MgZr2Rh3 (P4/mmm), on the lattice of MgTi2Rh3 | r²SCAN | resistivity times mean free path, ρλ (along c): 11.12 10⁻¹⁶ Ω m²
SnZrBa2O6 (Fm-3m) | mTASK | calculated band gap: 5.6 eV [expt.: BaZr0.5Sn0.5O3 (alloy, Pm-3m): band gap 4.2 eV (UV-vis diffuse reflectance at room temperature)]
InFeMn2 (F-43m) | PBEsol+DMFT (remark: not the ground state) | largest lasting moment of a d shell in the paramagnet: 3.668 μB | largest instantaneous moment of a d shell: 3.805 μB
PbCsBr3 (R-3c) | optB88-vdW (remark: doubtful: it includes the strain energy of another functional's geometry) | energy of formation: -1.6 eV per atom
Hf3VN (Pm-3m) | PBEsol+DMFT | calculated band gap: 0.0 eV
Zr3Mg2O8 (C2/m) | GGA-PBEsol | energy of formation: -3.1 eV per atom
BaAsH (P21/m) | r²SCAN | calculated smallest direct gap: 0.947 eV
AlB3N4 (P-4m2), +1.2% equibiaxial strain in (001) | GFN1-xTB (tight binding) | calculated band gap: 2.3 eV
WMo2B2 (P4/mbm) | r²SCAN | density of states within about 0.2 eV of the Fermi level: 0.452 states/eV per atom
ordered Ga0.5Al0.5Sb (P2/m) | r²SCAN | volume: 30 Å³ per atom
CuAu2FrSe2 (C2/m), same cell size and shape as FrAu2CuS2 | r2SCAN+D3(BJ) | mean electronic relative permittivity: 5.706 | long-wavelength refractive index (mean over directions): 2.389
ordered Zn0.5Mg0.5 (R-3m) | r²SCAN | resistivity times mean free path, ρλ (along c): 9.154 10⁻¹⁶ Ω m²